Computed values

Q: What does DFT-PBEsol give for Cs2YLuS4 in P-3m1?
A: The V/N is 27.3 Å³/atom.

Task: estimate the PET-OMat-S (machine-learned potential) result for LiHSe in #9 ([001] axis strained uniaxially by -0.8%).
Answer: V/N 18.5 Å³/atom

Q: What does DFT-PBEsol give for ordered Mg0.5Cd0.5S in #59?
A: The V/N is 18.6 Å³/atom.

Q: What does DFT-r2SCAN give for Pt2B in #194?
A: The V/N is 12.8 Å³/atom.

Q: What does DFT-PBEsol give for half-Heusler TaRuSb?
A: The V/N is 19.1 Å³/atom.

Q: What does DFT-r2SCAN give for NbMo3 in P4/mmm?
A: The V/N is 16.2 Å³/atom.

Task: estimate the DFT-r2SCAN result for Rb2Li2PtO4 in C2/m.
Answer: V/N 13.0 Å³/atom

Task: estimate the vdW-DF-cx result for Ag2CuIn in #123.
Answer: V/N 17.0 Å³/atom

Q: What does PET-OMAD-S (machine-learned potential) give for rutile SnO2 in P42/mnm (+1.2% uniaxial strain along [001])?
A: The V/N is 12.2 Å³/atom.
Experimentally, unstrained SnO2 (P42/mnm) has a volume of 11.92 Å³/atom (diffraction).

Q: What does GFN1-xTB (tight binding) give for ZrPtSSe3 in #6 (remark: doubtful: it relaxed to a cell whose proportions differ from the given one's by over 8%)?
A: The V/N is 21.2 Å³/atom.

Task: estimate the DFT-PBEsol result for ordered BeS0.5Se0.5 in #115.
Answer: V/N 15.5 Å³/atom

Q: What does SOGGA give for Ta3HfC4 in Pmmm?
A: The V/N is 11.2 Å³/atom.

Task: estimate the DFT-HSE06 result for Y3GaN in #221.
Answer: V/N 21.2 Å³/atom

Task: estimate the DFT (LDA) result for Sc4Te3 in R-3m.
Answer: V/N 24.3 Å³/atom

Task: estimate the DFT-r2SCAN result for L12 Pd3Sn (+3% isotropic strain within the (110) plane).
Answer: V/N 16.6 Å³/atom
As measured, unstrained Pd3Sn (Pm-3m) has a volume of 15.61 Å³/atom (diffraction).

Task: estimate the PBE0 result for ordered Cs0.5Rb0.5Au in #123.
Answer: V/N 39.1 Å³/atom